Calculations on ordered ZnS0.5Se0.5 in Cm with GGA-PBEsol yield a static εr of 9.5.
Calculations on C6H8B2O4 in P-1 (-1.2% biaxial strain in the (010) plane) with mTASK (remark: doubtful) yield an effective mass of electrons of 2.16 m_0.
Calculations on BaSrZrTiO6 in F-43m with PBEsol+U yield an effective mass of electrons of 0.59 m_0.
With PET-OMat-S (machine-learned potential), we obtain for Ni2CuGa in P4/mmm (with the lattice vectors of Ni2CuSn) a GH of 46.62 GPa, an E_Hill of 117.5 GPa, a C11 of 133.7 GPa, a C12 of 53.58 GPa, a C13 of 60.60 GPa and a C33 of 116.8 GPa.
With GGA-PBEsol, we obtain for ScInGaAlS6 in R3 a GH of 29.90 GPa, an E_Hill of 78.37 GPa, a C11 of 121.6 GPa, a C12 of 56.01 GPa and a C13 of 39.63 GPa.
Calculations on Ti3V3MoCo in R-3 with GGA-PBEsol yield a C33 of 178.1 GPa, a C44 of 42.26 GPa, a Poisson's ratio (Voigt–Reuss–Hill average) of 0.435, an isotropic aggregate VP of 5.551 km/s, a polycrystalline shear wave velocity of 1.881 km/s and a θD from elastic constants of 264.3 K.
Calculations on MgGeO3 in Pbca (-2.25% biaxial strain in the (001) plane) with HSE06 yield an a-axis lattice constant of 5.233 angstrom, a b lattice parameter of 18.44 angstrom, a lattice parameter c of 9.156 angstrom, a ρ of 4.359 g/cm3, a mean distance to the closest neighbouring atom of 1.781 angstrom and a smallest first-neighbour distance of oxygen of 1.699 angstrom. In experiments on MgGeO3 (Pbca), a = 18.815, b = 8.957, c = 5.343 Å (298 K, X-ray powder diffraction, on the paper's own axes). In experiments on unstrained MgGeO3 (ilmenite, R-3), the density is 4.97 g/cm³.
Calculations on Gd3Pd3AlGa2 in Amm2 (with the lattice vectors of Gd3Ni3AlGa2) with r²SCAN yield a DOS within ~0.2 eV of EF of 0.600 states/eV per atom, a spin polarization near EF of 1.92 % and a max. atomic spin moment ms of 6.875 μ_B.
With rVV10, we obtain for C26H10N4 in P-1 (at 4 GPa) (remark: doubtful: the cell isn't fully relaxed) an atomic volume of 9.1 Å3/atom. As measured, C26H10N4 (P-1) at ambient pressure has a volume of 12.45 Å³/atom (100 K, diffraction).
Calculations on Bi2Sb2Se3Te3 in Pm with MACE-MPA-0 (machine-learned potential) yield an atomic volume of 32.3 Å3/atom.
Calculations on Zr4In2AlGa in Cmmm (-1% biaxial strain in the (001) plane) with HSE06 yield an atomic volume of 20.1 Å3/atom.
Calculations on VCrB2 in Amm2 (+2.25% biaxial strain in the (001) plane) with PET-OMAD-S (machine-learned potential) yield a strain-induced change in total energy of 15.41 meV/atom and an average in-plane stress (σxx + σyy)/2 (tensile > 0) of 12.36 GPa.